Simulation summary

At the HSE06 hybrid DFT level, TaRu [P4/nmm, #129] shows a density of states within about 0.4 eV of the Fermi level of 0.532 states/eV per atom.

According to HSEsol, MnS2 [P-3m1] has a largest spin moment on one atom of 3.424 μB. When MnS2 (Pa-3) is measured, the ordered moment is 5 μB (for Mn, 4.2 K).

According to r2SCAN meta-GGA, Ba3PtPd4Au4 [C2/m] (1 + 1 superlattice) has a density of states within about 0.4 eV of the Fermi level of 0.300 states/eV per atom.

At the DFT-LDA level, Sr2MgH6 [P-3m1, #164] (remark: doubtful) shows a hole mass (harmonic mean over directions) of 0.450 m_e.

At the PET-MAD-S 1.6 (machine-learned potential) level, CdPbAsP [P-4, #81] (m/n superlattice, m = 2, n = 2) shows a bulk modulus of 52 GPa.

According to r2SCAN meta-GGA, Pd2AuZn [P4/mmm] has a density of states within about 0.4 eV of the Fermi level of 0.455 states/eV per atom.

According to DFT (PBEsol), Na2Sr2ZnHgBi2 [P-4m2] (3 + 3 superlattice) has a formation energy of -0.51 eV per atom.

At the r2SCAN meta-GGA level, ordered ZrSi0.5Ge1.5 [Amm2, #38] shows a density of 6.699 g/cm³, a mean distance to the nearest neighbour of 2.754 Å, a lattice constant a of 4.841 Å, a lattice constant b of 4.748 Å, a lattice constant c of 9.239 Å and a mean distance from Zr to its 10 nearest neighbours of 2.933 Å.

At the HSE06 hybrid DFT level, Ba4CuAuAs2 [P4/nmm, #129] (m/n superlattice, m = 2, n = 2) shows a volume of 31.6 Å³ per atom.

According to DFT (PBEsol), NiSi [Pmmn, #59] has a lattice constant a of 2.964 Å, a lattice constant b of 3.264 Å, a lattice constant c of 4.673 Å, a density of 6.376 g/cm³, a mean distance to the nearest neighbour of 2.333 Å and a mean distance from Ni to its 10 nearest neighbours of 2.474 Å. In the lab, it shows a = 3.021 Å (synchrotron powder XRD, on the paper's own axes). In the lab, NiSi (orthorhombic, Pnma) shows a density of 5.92 g/cm³ (theoretical density).

According to SG4, a sheet of HfBiTe (two layers, turned 180°, Te over Hf) (remark: doubtful) has a work function of 4.54 eV.

At the vdW-DF-cx level, YScN2 [P4/mmm, #123] (m/n superlattice, m = 1, n = 1) shows a bulk modulus of 176 GPa.

At the r2SCAN meta-GGA level, Fe4Pt6CoNi [P4/mmm, #123] (m/n superlattice, m = 2, n = 2) shows a density of states within about 0.4 eV of the Fermi level of 0.733 states/eV per atom, a spin polarisation near the Fermi level of -59.03 % and a largest spin moment on one atom of 3.279 μB.

At the SG4 level, MgGeSb2 [I-42d, #122] shows a hole mass (harmonic mean over directions) of 0.073 m_e.

At the DFT (PBEsol) level, ZrTiSi2O8 [I-4m2] (1 + 1 superlattice) shows a hole mass (harmonic mean over directions) of 2.183 m_e.

According to r2SCAN meta-GGA, LiSmTe2 [R-3m, #166] (remark: doubtful: the cell isn't fully relaxed) has a formation energy of -1.44 eV per atom.